Simulation summary

When Al2NiRh [P4/mmm] is calculated with GGA-PBE, the density is 6.962 g/cm3, the mean nearest-neighbor separation is 2.539 Å, the a-axis lattice constant is 2.960 Å, the unit-cell parameter c is 5.870 Å and the Ni-site bond length averaged over the 8 nearest neighbours is 2.522 Å. When GaLiF4 [P-43m] is calculated with PET-MAD-S 1.6 (machine-learned potential), the V/N is 12.3 Å³ per atom. Experiment gives Sb2S3 (Pnma) a volume of 24.37 Å³/atom (diffraction). We ran PBE+D3 on Sb2S3 [C2/m] and found that its V/N is 25.2 Å³ per atom. When a sheet of SnSeTe (on the lattice of MoSeTe) is calculated with GGA-PBEsol (remark: doubtful), the near-Fermi-level density of states (DOS, window half-width ≈ 0.2 eV) is 0.520 states/eV per atom.